First-principles data

Within PBEsol, Mn4Co4BiSb3 [P-43m] (remark: without LO-TO splitting) is found to have a highest optical phonon frequency at Γ of 260 1/cm. iron disilicide [P4/mmm, tetragonal] was studied in HSE06, where its mean atomic volume equals 12.0 Å³/atom. In the lab, FeSi2 (P4/mmm) shows a volume of 12.88 Å³/atom (diffraction). Within LDA, YAl2GaN4 [Pm] is found to have a hole effective mass (harmonic mean over directions) of 2.247 m0. Within PBEsol, MgPb2Sn2S5 [R3m, rhombohedral] is found to have a length of lattice vector a of 4.025 Å, a lattice parameter c of 49.85 Å, a ρ of 5.957 g/cm3 and a ⟨dNN⟩ of 2.820 Å.